How well do first-principles methods describe alpha-Fe?

Shear modulus: calculated: r2SCAN+D4 67.9 GPa; PET-OMat-S (machine-learned potential) 81.4 GPa; revTPSS 99.19 GPa; LDA 117.4 GPa; r2SCAN+D3 68.7 GPa; optB86b-vdW 94.02 GPa; revPBE+D3 101 GPa; PBE 84.3 GPa; SevenNet-l3i5 (machine-learned potential) 56.67 GPa; PBEsol 102.5 GPa; rev-vdW-DF2 94.13 GPa; SCAN 24.04 GPa; r2SCAN 66.5 GPa; SevenNet-0 (machine-learned potential) 55.55 GPa | measured: 80 GPa (α, 298 K); 78 GPa (polycrystal, 300 K); 82 GPa (α bcc); 83 GPa (bcc)
C12: calculated: vdW-DF2 127 GPa; revTPSS 176.2 GPa; PBE 149.5 GPa; PBEsol 173.4 GPa; RPBE 133 GPa; revPBE+D3 163 GPa; r2SCAN+rVV10 152.9 GPa; BLYP 124.4 GPa; LDA 199.5 GPa; AM05 170 GPa; optB88-vdW 149.2 GPa; EAM (force field) 135.8 GPa; r2SCAN 155.7 GPa; SevenNet-l3i5 (machine-learned potential) 87.28 GPa | measured: 140 GPa (α, 298 K)
Mean speed of sound: calculated: r2SCAN 3.26 km/s | measured: 3.47 km/s (polycrystal, 300 K, nuclear resonant inelastic X-ray scattering)
Band gap: calculated: rVV10 0.00 eV; LDA 0.00 eV; PBEsol 0.00 eV; LDA (VWN) 0.00 eV; PBE 0.00 eV; rSCAN 0.00 eV; WC 0.00 eV; r2SCAN 0.00 eV; optB88-vdW 0.00 eV; rev-vdW-DF2 0.00 eV; RPBE 0.00 eV; OFR2 0.00 eV; LAK 0.00 eV; HSE06 0.00 eV | measured: 0 eV (a metal, no gap)
Lattice constant a: calculated: PBE0 2.909 Å; revTPSS 2.79 Å; LDA 2.752 Å; HSE06 2.911 Å; B3LYP 2.922 Å; BEEF-vdW 2.858 Å; PBEsol 2.788 Å; MS2 2.789 Å; r2SCANh 2.889 Å; BLYP 2.873 Å; r2SCAN 2.863 Å; vdW-DF2 2.893 Å; PBE 2.832 Å; vdW-DF-cx 2.795 Å | measured: 2.87 Å (α); 2.866 Å (bcc, powder XRD); 2.86 Å
Debye temperature: calculated: revPBE 443 K; SevenNet-0 (machine-learned potential) 384.8 K; RPBE 436.4 K; PBEsol 520.2 K; MEAM (force field) 482.6 K; AM05 509.5 K; PET-OMat-S (machine-learned potential) 463.3 K; revTPSS 512.8 K; rev-vdW-DF2 500.4 K; r2SCAN 426.1 K; PBE+D3 511 K; LDA 553.5 K; optB88-vdW 481.3 K; PBE 475.9 K | measured: 467 K (bulk Fe, approximate value); 470 K (α)